Calculated properties

a Pourbaix diagram (r2SCAN+U, with tabulated energies of ions and oxides) gives monoclinic NiWO4 (pH: 5.5, window: concentration) a driving force to decompose in water at pH 5.5 and 1.23 V of 0.03 eV per atom, a share of its atoms other than O and H that dissolve or leave as gas at pH 5.5 and 1.23 V of 100 %, a volume of the solids with oxygen that it turns into at pH 5.5 and 1.23 V, over its own of 0.0 and a log10 of its solubility in mol/kg at pH 5.5 and 1.23 V of -4.5.